Calculated properties

crystal; symmetry; system; functional; calculated band gap [eV]; measured
c-BAs; -; +3% biaxial strain parallel to (001); DFT-HSE06; 1.2; unstrained BAs (cubic (zinc blende), F-43m): band gap 1.82 eV (single crystal, 300 K, UV-visible absorption)
CaCd2P2; No. 164; cell parameters taken from CaZn2P2; HSE06@PBE; 1.8; -
Tl3TaSe4; No. 217; cell parameters taken from Tl3TaS4; HSE06@PBE; 2.6; -
LiAsF6; R-3; -; DFT (LDA); 4.9; -
AlAs; -; -; HSE06@PBE; 2.1; band gap 2.2 eV (0 K)
zinc-blende ZnSe; F-43m; at 2 GPa; GW (G₀W₀@PBE); 2.5; ZnSe (zincblende, F-43m) at ambient pressure: band gap 2.7 eV (298 K)
ordered ZnSe0.5Te0.5; No. 115; +3% uniaxial deformation along [001], cell otherwise fixed; r2SCAN+rVV10; 1.4; unstrained ZnSe0.5Te0.5 (alloy, F-43m): band gap 2.12 eV
KLiTe; No. 129; at 2 GPa; r2SCANh; 4.1; -